First-principles data

crystal; space group; measured; theory; volume per atom [Å^3/atom]
B1 Mo1 W2; Cmcm, no. 63; -; r2SCAN; 13.3
MoCrRh4; Amm2; -; r2SCAN; 13.9
Au1 Hf4 In1; P4/mmm, no. 123; -; r2SCAN; 21.2
C2H6AlF4N5; Fdd2, no. 43; volume = 9.29 Å³/atom (293 K, diffraction); r2SCAN+rVV10; 9.2
Mo6 V5 W1; Immm, no. 71; -; r2SCAN; 14.6
Cr1 O12 Pu3 Rb2; C2/m, no. 12; -; r2SCAN+U; 16.9
In3 N3 Ti2 V4; C2/c, no. 15; -; r2SCAN; 13.8
Ce1 Na1 Pd1 Se3; P2_1/m, no. 11; -; r2SCAN+rVV10; 25.2